DFT results

Compound  Space group  Case  Functional  Remark  Result  experiment
MnFeNi2  I-4m2  -  MEAM (force field)  -  Hill shear modulus 60.95 GPa; E_Hill 163.1 GPa; elastic modulus C11 220.3 GPa; elastic modulus C12 152.3 GPa; elastic modulus C13 134.0 GPa; elastic modulus C33 225.4 GPa  -
HfZrNb₂O₈  Amm2  -1% (001) biaxial strain  DFT-PBEsol  doubtful: the average over energy may be far from the value at the Fermi level itself, and can even change the other way  electronic DOS in a window of about ±0.4 eV centered on the Fermi energy 0.581 states/eV per atom  -
FeSi-type RuSi  P213  -  HSE06@PBE  doubtful: the step to a band edge, which was taken from another method's bands, may not hold here  theoretical minimum direct band gap 0.401 eV  band gap = 0.31 eV (activated resistivity)
L12 Ag₃In  -  under 15 GPa  DFT-PBEsol  -  lowest zone-center optical phonon frequency (negative if imaginary) 129.0 cm⁻¹  -
PdAuSn₈  C222  +1% (001) biaxial strain  MACE-MPA-0 (machine-learned potential)  -  cell volume per atom 25.6 Å³ per atom  -
AgCuAl4  P4/mmm  -  PET-OMAD-S (machine-learned potential)  -  lowest zone-center optical phonon frequency (negative if imaginary) 65.23 cm⁻¹  -
In₂GaSe₃  C2/m  -3% (001) biaxial strain  PBE+D3(BJ)  -  theoretical minimum direct band gap 1.411 eV  -
In₂GaAlO₆  R3  +3% shear, axes [112̄0] and [11̄00]  DFT-PBEsol  -  average distance from each atom to its closest neighbor 1.959 Å; shortest Ga–neighbor distance in the first coordination shell 1.941 Å; longest Ga bond length in the first coordination shell 2.092 Å  -
zinc-blende GaP  F-43m  -  GW (G0W0 from PBE)  -  theoretical minimum direct band gap 2.664 eV  smallest direct gap = 2.88 eV (0 K, optical absorption)
WMnB8  P2/m  -  PET-OMat-S (machine-learned potential)  -  cell volume per atom 7.9 Å³ per atom  -
RuCoAl₂  Fm3̄m  -  PET-OMat-S (machine-learned potential)  -  heat of formation -0.63 eV/atom  -
LaIn₃  Pm3̄m  -  vdW-DF-cx  -  heat of formation -0.50 eV/atom  formation enthalpy = -0.5414 eV/atom (AuCu3 type, 298 K, DTA)
HgZnPt₂F₁₂  P1̄  -  DFT (r2SCAN)  doubtful: it includes the strain energy of another functional's geometry  heat of formation -1.75 eV/atom  -
molybdenum disulphide  -  nanosheet, in the MoSe₂ lattice  DFT-PBEsol  -  theoretical minimum direct band gap 1.373 eV  -
GaAl6As6Sb  R3m  -1% biaxial strain in the (0001) plane  GFN1-xTB (tight binding)  -  cell volume per atom 22.3 Å³ per atom  -
layered hexagonal scandium mononitride  -  -  r2SCAN+rVV10  -  cell volume per atom 13.4 Å³ per atom  ScN (Fm-3m): volume = 11.39 Å³/atom (diffraction)